{"formula": "B2 MnPd", "xc": "GGA-PBE", "remark": "not the ground state", "total magnetic moment per atom [Bohr magnetons per atom]": 2.21}
{"formula": "FeTl2CsF5", "sg": "P4/mbm", "xc": "r²SCAN", "total magnetic moment per atom [Bohr magnetons per atom]": 0.45}
{"formula": "Ni9Pt2Mn", "sg": "P-3m1", "xc": "GGA-PBE", "total magnetic moment per atom [Bohr magnetons per atom]": 0.75}
{"formula": "Heusler GaMnCo2", "sg": "Fm-3m", "xc": "LDA (VWN)", "total magnetic moment per atom [Bohr magnetons per atom]": 1.02, "observed": "saturation moment per atom = 1.012 μB (L21 full Heusler (Cu2MnAl type), magnetometry)"}
{"formula": "VS (vanadium monosulfide)", "sg": "Cmcm", "case": "on the lattice of VSe", "xc": "r²SCAN", "total magnetic moment per atom [Bohr magnetons per atom]": 0.00}
{"formula": "CuRh", "sg": "P-6m2", "xc": "GGA-PBE", "total magnetic moment per atom [Bohr magnetons per atom]": 0.27}
{"formula": "FeCoP", "sg": "Amm2", "xc": "GGA-PBE", "total magnetic moment per atom [Bohr magnetons per atom]": 0.70}
{"formula": "Co4NbTi", "sg": "F-43m", "case": "+0.75% biaxial strain in the (001) plane", "xc": "GGA-PBE", "total magnetic moment per atom [Bohr magnetons per atom]": 0.24}
{"formula": "VSnS4", "sg": "P3m1", "case": "-0.5% biaxial strain in the (0001) plane", "xc": "DFT-LDA", "total magnetic moment per atom [Bohr magnetons per atom]": 0.17}
{"formula": "GeVCSn", "sg": "P-4m2", "case": "on the lattice of GeSiCSn", "xc": "DFT-LDA", "total magnetic moment per atom [Bohr magnetons per atom]": 0.00}
{"formula": "MoVS2Se2", "sg": "P3m1", "xc": "GGA-PBE", "total magnetic moment per atom [Bohr magnetons per atom]": 0.13}
{"formula": "V2OF5", "sg": "P32", "xc": "r²SCAN", "total magnetic moment per atom [Bohr magnetons per atom]": 0.38}
{"formula": "V3CrCdO10", "sg": "C2/m", "xc": "r²SCAN", "total magnetic moment per atom [Bohr magnetons per atom]": 0.20}
{"formula": "VTiW2O8", "sg": "Immm", "case": "+1.2% biaxial strain in the (001) plane", "xc": "LDA+U", "remark": "not the ground state", "total magnetic moment per atom [Bohr magnetons per atom]": 0.21}
{"formula": "GaInNi4Mn2", "sg": "R-3m", "xc": "vdW-DF-cx", "total magnetic moment per atom [Bohr magnetons per atom]": 1.01, "observed": "GaInNi4Mn2 (alloy, Fm-3m): saturation moment per atom = 1.034 μB (6 K, SQUID magnetometry)"}
{"formula": "VNbTi2O8", "sg": "Cmm2", "xc": "RPBE", "total magnetic moment per atom [Bohr magnetons per atom]": 0.17}
{"formula": "Fe3Al", "sg": "Fm-3m", "xc": "RPBE", "total magnetic moment per atom [Bohr magnetons per atom]": 1.57, "observed": "saturation moment per atom = 1.3 μB"}
{"formula": "TmSb (thulium antimonide)", "sg": "F-43m", "xc": "GGA-PBE", "total magnetic moment per atom [Bohr magnetons per atom]": 1.00}
{"formula": "Ni4MnGeO8", "sg": "F-43m", "xc": "r²SCAN", "total magnetic moment per atom [Bohr magnetons per atom]": 0.79}
{"formula": "RuPdPtCo", "sg": "Pmmm", "case": "on the lattice of CoPtPdNi", "xc": "GGA-PBEsol", "total magnetic moment per atom [Bohr magnetons per atom]": 0.57}
{"formula": "FeGa2Te4", "sg": "P-42m", "xc": "GGA-PBEsol", "remark": "not the ground state", "total magnetic moment per atom [Bohr magnetons per atom]": 0.55}
{"formula": "Co2RhIr", "sg": "R-3m", "xc": "RPBE", "total magnetic moment per atom [Bohr magnetons per atom]": 0.97}
{"formula": "NbTaTi2O8", "sg": "C2/m", "xc": "GGA-PBE", "total magnetic moment per atom [Bohr magnetons per atom]": 0.12}
{"formula": "VSnTe4", "sg": "P2/m", "xc": "HSEsol", "remark": "not the ground state", "total magnetic moment per atom [Bohr magnetons per atom]": 0.24}
{"formula": "CoNi3", "sg": "Cmmm", "xc": "MS2", "total magnetic moment per atom [Bohr magnetons per atom]": 0.95, "observed": "CoNi3 (alloy, Fm-3m): saturation moment per atom = 0.9625 μB (magnetic induction)"}
{"formula": "VTiSe2Te2", "case": "two-dimensional (2D) nanosheet, +2% biaxial strain in its plane", "xc": "GGA-PBEsol", "total magnetic moment per atom [Bohr magnetons per atom]": 0.22}
{"formula": "Fe2BiLaO6", "sg": "P4/mmm", "xc": "GGA-PBEsol", "total magnetic moment per atom [Bohr magnetons per atom]": 0.56}
{"formula": "V2CdMgO7", "sg": "Ima2", "xc": "r²SCAN", "total magnetic moment per atom [Bohr magnetons per atom]": 0.00}
{"formula": "PdNi7", "sg": "Fm-3m", "xc": "AM05", "total magnetic moment per atom [Bohr magnetons per atom]": 0.60}
{"formula": "Mn2FePd", "sg": "P4/mmm", "xc": "GGA-PBE", "total magnetic moment per atom [Bohr magnetons per atom]": 1.97}
{"formula": "Ni14Sr5B10", "sg": "Fmmm", "xc": "GGA-PBE", "total magnetic moment per atom [Bohr magnetons per atom]": 0.00}
{"formula": "VLi3Rb2O4", "sg": "Ibam", "xc": "r²SCAN", "total magnetic moment per atom [Bohr magnetons per atom]": 0.20}